orthorhombic In8Mg in Immm by r²SCAN+rVV10 → mean atomic volume 25 Å³ per atom
hexagonal Sc7Pb2N6 in P63/mmc by r²SCAN+rVV10 → E_form -1.8 eV/atom
cubic Ir4Hg4O13 in F-43m by r2SCAN → net spin moment 0.0 Bohr magnetons per atom
rhombohedral Be2CaTe2 in R-3m by r²SCAN+rVV10 → elastic shear modulus 34 GPa, modulus of elasticity in tension 81 GPa
Sc6Ta3C6S2Br in P-3m1 by PBEsol → D_calc 7.05 g/cm3, E_hull (compound itself excluded from the hull) -5 meV atom⁻¹, DOS at EF 0.26 per eV per atom
orthorhombic BAsO4 in C2221 by r2SCAN → B0 51 GPa [expt.: BAsO4 (I-4): bulk modulus = 49 GPa (powder, high-pressure X-ray diffraction)]
(103)-oriented tetragonal AlZn2PN4 surface in I-4 by r2SCAN (remark: may be polar) → E_surf 2.7 J m-2
beta-Ca2SiO4 in P21/c by r²SCAN+U ΔSCF, scaled to measurement → predicted lowest Ce³⁺ 4f → 5d excitation energy 3.49 eV
trigonal VCu3Te4 in P3m1 by r²SCAN+rVV10 → D_calc 6.49 g/cm3, E_hull (compound itself excluded from the hull) 130 meV atom⁻¹, cohesive energy 3.56 eV/atom, DOS at EF 0.77 per eV per atom
1T-PtSe2 by r²SCAN+rVV10 → elastic shear modulus 30 GPa, modulus of elasticity in tension 75 GPa
AgCr2F7 in P-1 by r2SCAN → B0 69 GPa
ScBS3 in R-3 by r2SCAN → E_form -1.2 eV/atom
rhombohedral Y3Rb2BO4N2 in R-3m by PBEsol ΔSCF, scaled to measurement → predicted lowest Ce³⁺ 4f → 5d excitation energy 2.35 eV
CuO in P42/m by r²SCAN+U → D_calc 6.58 g/cm3, E_hull (compound itself excluded from the hull) 48 meV atom⁻¹ [expt.: CuO (C2/c): density = 6.4 g/cm³ (293 to 298 K)]
Mg4CoV3P16O48 in P-1 by r²SCAN+U, without spin-orbit coupling, at 300 K → electron density-of-states effective mass 12.27 m_e, hole DOS mass 5.26 m_e
orthorhombic Tb2BaS4 in Pnma by r2SCAN → Eb (hydrogenic donor) 45.81 meV, effective donor Bohr radius aD 10.5 Å, static dielectric constant for point-charge screening 14.9
(001)-oriented monoclinic NaRbGe2O5 surface in P21/c by r2SCAN → ionization potential (IP) 4.4 eV
rhombohedral Rb15GaBF4Br9Cl6 in R3m by r²SCAN+rVV10 → elastic shear modulus 7 GPa, modulus of elasticity in tension 19 GPa
trigonal Al3Zn3Pt5Ir in P3m1 by MS2 → computed bandgap energy 0.0 eV
Ba4CoTa3O12 in Im-3m by r2SCAN → net spin moment 0.0 Bohr magnetons per atom
rhombohedral MgSrS2 in R-3m by r²SCAN+rVV10 → B0 65 GPa
InAl3O6 in R3 by r2SCAN → D_calc 5.14 g/cm3, E_hull (compound itself excluded from the hull) 62 meV atom⁻¹, cohesive energy 5.90 eV/atom
rhombohedral W9Sc7C16 in R-3m by r2SCAN → B0 286 GPa
CeZnZr3N6 in Cmc21 by r2SCAN → elastic shear modulus 97 GPa, modulus of elasticity in tension 248 GPa